[LDA] hexagonal WC: atomic volume = 10.1 Å^3/atom; vs measured: volume 10.38 Å³/atom (300 K, diffraction)